Calculated properties

With HSE, we obtain for LaBi3S6 (P21/m) a calculated E<sub>gap</sub> of 2.01 eV.
Calculations on AgTa<sub>2</sub>F<sub>12</sub> (P-1, no. 2) with HSE yield a calculated E<sub>gap</sub> of 3.19 eV.
With HSE06 with spin-orbit coupling, we obtain for AgPdO<sub>2</sub> (P2/m, no. 10) a calculated E<sub>gap</sub> of 1.36 eV.
Calculations on Mg<sub>2</sub>BiN (R-3m, no. 166) with HSE06 with spin-orbit coupling yield a calculated E<sub>gap</sub> of 0.00 eV.
Calculations on K<sub>2</sub>HfO<sub>3</sub> (P6<sub>3</sub>/mcm, no. 193) with HSE yield a calculated E<sub>gap</sub> of 5.77 eV.
Calculations on Zn<sub>3</sub>WN<sub>4</sub> (Pmn2<sub>1</sub>, no. 31) with HSE yield a calculated E<sub>gap</sub> of 3.85 eV. Measurements on it find a band gap of 4.0 eV (powder, diffuse reflectance).
Calculations on Ta2O5 (C2) with r²SCAN yield a calculated E<sub>gap</sub> of 2.87 eV. When Ta2O5 (phase not stated) is measured, the band gap is 4.0 eV (n-type).
With HSE, we obtain for AgSbTe (C2/m, no. 12) a calculated E<sub>gap</sub> of 0.00 eV.
With HSE, we obtain for ordered Hf<sub>0.75</sub>Zr<sub>0.25</sub>O<sub>2</sub> (P1, no. 1) a calculated E<sub>gap</sub> of 5.81 eV.
Calculations on LiTl<sub>2</sub>GaF<sub>6</sub> (Fm-3m, no. 225) with r²SCAN yield a calculated E<sub>gap</sub> of 4.73 eV.
Calculations on Pb4SeS3 (R-3m) with GW (G0W0@HSE06) yield a calculated E<sub>gap</sub> of 1.10 eV.
With r²SCAN, we obtain for orthorhombic MnFeP a calculated E<sub>gap</sub> of 0.00 eV.
With HSE, we obtain for ThTi2O6 (P-31m) a calculated E<sub>gap</sub> of 4.86 eV.
With r²SCAN+rVV10, we obtain for RbSrF<sub>3</sub> (R3c, no. 161) a calculated E<sub>gap</sub> of 6.89 eV.
Calculations on SrZn<sub>2</sub>P<sub>2</sub> (P-3m1, no. 164) with LAK yield a calculated E<sub>gap</sub> of 1.46 eV. As measured, it has a band gap of 1.7 eV (powder, diffuse reflectance).
Calculations on C<sub>7</sub>H<sub>7</sub>N<sub>2</sub>SBr (C2/c, no. 15) with HSE yield a calculated E<sub>gap</sub> of 4.36 eV.
Calculations on BiInO<sub>4</sub> (Cmmm, no. 65) with r²SCAN yield a calculated E<sub>gap</sub> of 0.00 eV.
Calculations on Bi<sub>6</sub>TiO<sub>8</sub>(PO<sub>4</sub>)<sub>2</sub> (C2, no. 5) with HSE yield a calculated E<sub>gap</sub> of 4.15 eV.
Calculations on ordered Sr<sub>0.25</sub>Ca<sub>0.75</sub>MgSi<sub>2</sub>O<sub>6</sub> (P2, no. 3) with r²SCAN yield a calculated E<sub>gap</sub> of 5.91 eV.
Calculations on CaCo<sub>2</sub>As<sub>2</sub> (I4/mmm, no. 139) with r²SCAN yield a calculated E<sub>gap</sub> of 0.00 eV.
With HSE, we obtain for In<sub>2</sub>GeS (I-42d, no. 122) a calculated E<sub>gap</sub> of 0.62 eV.
With r²SCAN, we obtain for TaPt<sub>3</sub> (Pmmn, no. 59) a calculated E<sub>gap</sub> of 0.00 eV.
Calculations on ZnInAlO<sub>4</sub> (Cmcm, no. 63) with HSE yield a calculated E<sub>gap</sub> of 3.34 eV.
Calculations on Sb<sub>10</sub>Se<sub>3</sub> (R-3m, no. 166) with HSE yield a calculated E<sub>gap</sub> of 0.00 eV.